- C<sub>6</sub>H<sub>3</sub>F<sub>3</sub> (C2/c): r2SCAN+D3(BJ) lattice parameter along the a axis 7.861 Å, lattice constant b 10.86 Å, lattice parameter c 6.866 Å, density 1.756 g/cm^3, nearest-neighbor distance averaged over all atoms 1.216 Å, interaxial angle β in the conventional cell 121.5 °; vs experiment: a = 7.424, b = 11.59, c = 7.047 Å (single crystal, 233 K, single-crystal X-ray diffraction, on the paper's own axes)
- MgGa<sub>6</sub>Al (P4/mmm), pressure: 7.5 GPa: DFT-r2SCAN (remark: doubtful: the k-mesh, or the interpolation on it, may be too coarse) lattice parameter along the a axis 3.909 Å, lattice parameter c 8.295 Å, nearest-neighbor distance averaged over all atoms 2.764 Å, shortest Mg–neighbor distance in the first coordination shell 2.764 Å, distance from magnesium to the furthest atom in its first coordination sphere 2.863 Å
- B<sub>4</sub>SbAsP<sub>2</sub> (Pm): DFT-HSE06 lattice parameter along the a axis 5.815 Å, lattice constant b 3.340 Å, lattice parameter c 11.09 Å, density 4.653 g/cm^3, nearest-neighbor distance averaged over all atoms 2.005 Å, interaxial angle β in the conventional cell 90.07 °
- Ag<sub>8</sub>Ni (I4/mmm), under biaxial strain of +1.5% in the (001) plane: DFT-r2SCAN lattice parameter along the a axis 8.742 Å, lattice parameter c 3.909 Å, density 10.25 g/cm^3, nearest-neighbor distance averaged over all atoms 2.804 Å, shortest Ag–neighbor distance in the first coordination shell 2.791 Å, distance from silver to the furthest atom in its first coordination sphere 2.990 Å